## In5GaN2As4 (Cm), -1% (010) biaxial strain
GAM results
volume: 24.6 Å³ per atom

## tetragonal TaRu, -0.75% uniaxial strain parallel to [001]
SG4 results
volume: 15.5 Å³ per atom
experiment: unstrained TaRu (P4/mmm): volume = 15.37 Å³/atom (diffraction)

## I2Br (C2), +1% uniaxial strain along [100]
r2SCAN+D3(BJ) results
longest distance from I to its first shell of neighbours: 2.883 Å

## Rb2K2AgAuSb2 (Pm)
HSE06 results
mean distance from the Sb site to its 2 nearest neighbours: 2.683 Å

## La2NBi (P4/nmm)
r2SCAN results
density of states within about 0.2 eV of the Fermi level: 0.080 states/eV per atom

## CsCuF6 (R-3), +1.5% (10-10) biaxial strain
r2SCAN+SOC results
electron effective mass: 4.01 electron masses

## IrAlO4 (Cmmm)
HSEsol results
density of states within about 0.4 eV of the Fermi level: 0.284 states/eV per atom

## Cl (Pbca), at 6 GPa
LDA results
hole mass (harmonic mean over directions): 0.991 m_e

## CrIrPd6 (P4/mmm)
r2SCAN-L results
remark: doubtful
density of states within about 0.2 eV of the Fermi level: 1.264 states/eV per atom
spin polarisation near the Fermi level: 28.61 %
largest spin moment on one atom: 3.232 μB

## α-PbO2-type germanium dioxide
r2SCAN+D3(BJ) results
volume: 9.1 Å³ per atom
experiment: GeO2 (P42/mnm): volume = 9.23 Å³/atom (diffraction)

## In4GaAs3Sb2 (Imm2), +1.5% (010) biaxial strain
PBEsol results
density of states within about 0.2 eV of the Fermi level: 0.547 states/eV per atom
energy relative to the unstrained cell: 4.481 meV/atom
mean in-plane stress, positive in tension: 2.047 GPa

## C6H2F4O2 (P21/c)
GLLB-SC results
theoretical band gap: 5.17 eV

## NbMoRu2Co2 (Cm)
OFR2 results
theoretical band gap: 0.00 eV

## zinc oxide (P3m1), +2.4% uniaxial strain parallel to [11-20]
PBEsol results
electron effective mass: 0.12 electron masses
experiment: unstrained ZnO (hexagonal, P63mc): electron mass = 0.27 m_e (300 K)

## NbSn2S2Se4 (P3m1)
r2SCAN+D3(BJ) results
density of states within about 0.2 eV of the Fermi level: 0.539 states/eV per atom

## Ni4CuAl3 (P4/mmm), lattice parameters set to Ni4AuAl3 values
BLYP results
density of states within about 0.2 eV of the Fermi level: 0.559 states/eV per atom

## Mn3Co3Ni4 (P3m1)
MACE-MPA-0 (machine-learned potential) results
volume: 10.9 Å³ per atom

## V2Cu (P-3m1)
PET-OMat-S (machine-learned potential) results
elastic constant C11: 216.7 GPa
elastic constant C12: 164.4 GPa
elastic constant C13: 100.2 GPa
elastic constant C33: 273.7 GPa
elastic constant C44: 24.53 GPa

## ScHf2NbO8 (I-4m2)
RS-DDH results
theoretical band gap: 4.63 eV

## UIrGa5 (P4/mmm), +1.5% uniaxial deformation along [100], cell otherwise fixed
SevenNet-0 (machine-learned potential) results
lowest optical phonon at the zone centre (negative if imaginary): 68.79 cm⁻¹

## NbCo4Ge3 (I4/mmm)
r2SCAN results
remark: doubtful: it relaxed to a cell whose proportions differ from the given one's by over 8%
transverse speed of sound in a polycrystal: 2.297 km/s
elastic Debye temperature: 331.0 K

## Sr3Ga3Ge2TaO14 (P321)
r2SCAN results
remark: doubtful
hole mass (harmonic mean over directions): 3.286 m_e

## La3MnAlS7 (P63), collinear AFM, moments changing sign from one (0001) plane to the next
GW (G₀W₀@r2SCAN) results
theoretical band gap: 3.28 eV

## Na2ThP2 (P-3m1)
HSEsol results
theoretical band gap: 1.89 eV

## Sr2VInAl2S8 (P-42m)
HSE06 results
elastic constant C44: 14.09 GPa
largest spin moment on one atom: 1.840 μB
Poisson's ratio (Hill average): 0.274
longitudinal speed of sound in a polycrystal: 4.406 km/s
transverse speed of sound in a polycrystal: 2.458 km/s
elastic Debye temperature: 279.0 K

## ruthenium tetroxide (C2/c), external pressure of 1.5 GPa
HSE06+D3 results
onset of strong absorption (10 per μm): 3.935 eV
reflectance at 589 nm: 15.79 %
refractive index at 589 nm: 2.319
extinction coefficient at 589 nm: 0.000
refractive index at 193 nm: 2.003
extinction coefficient at 193 nm: 0.217

## CoNiV2P4 (P-3m1)
r2SCAN results
density of states within about 0.2 eV of the Fermi level: 0.516 states/eV per atom

## In2Al4N3As3 (Cm)
r2SCAN results
formation energy: -0.59 eV per atom

## AgBGeS4 (I-4)
PBEsol results
formation energy: -0.34 eV per atom

## ThCuPO (P4/nmm)
PBEsol results
reflectance at 589 nm: 43.35 %
refractive index at 589 nm: 4.378
extinction coefficient at 589 nm: 1.411
refractive index at 193 nm: 2.541
extinction coefficient at 193 nm: 2.222

## SrIrRhO6 (P-31m)
LDA results
magnetic moment: 0.00 μB per atom

## tantalum pentoxide (Pbam)
mBJ results
remark: doubtful
hole mass (harmonic mean over directions): 5.284 m_e